How well do first-principles methods describe PBr7 (Pnma)?

### Volume
| source | value | notes |
|---|---|---|
| r2SCAN+rVV10 | 32.07 Å³/atom | calculated |
| expt. | 34.08 Å³/atom | diffraction |